triclinic Bi2MnO2F5 [P-1] by r2SCAN -> net magnetization 0.4 μ_B/atom
rhombohedral MgCr4S8 (magnesium chromium sulfide) [R3m], uniaxially strained by +3% along [11-20] by SevenNet-l3i5 (machine-learned potential) (remark: doubtful) -> strain energy 3.602 meV atom⁻¹, uniaxial tensile stress (negative in compression) 2.090 GPa
cubic Fe3Sn intermetallic [Fm-3m] by r2SCAN -> cell volume per atom 14 Å3/atom; vs experimental value: Fe3Sn (P63/mmc): volume 13.98 Å³/atom (diffraction)
tetragonal SnZnO2 (tin zinc oxide) [P4mm], at 3 GPa by rVV10 -> hole eff. mass (directional harmonic avg.) 0.710 m₀
orthorhombic FeCoB (iron cobalt boride) [Fmmm] by r2SCAN -> net magnetization 1.2 μ_B/atom
D03 Mn3Si by PBEsol (remark: doubtful) -> net magnetization 0.3 μ_B/atom
tetragonal AgGaSn intermetallic [I4mm] by LDA -> near-Fermi-level density of states (DOS, window half-width ≈ 0.2 eV) 0.420 states/eV per atom
PtSnWS6 [P3m1] by rev-vdW-DF2 -> calculated density 6.388 g/cc, average nearest-neighbor distance 2.468 Å, lattice parameter a 3.507 Å, cell length c 16.84 Å, mean distance d_avg of the 6 nearest atoms from the W site 2.471 Å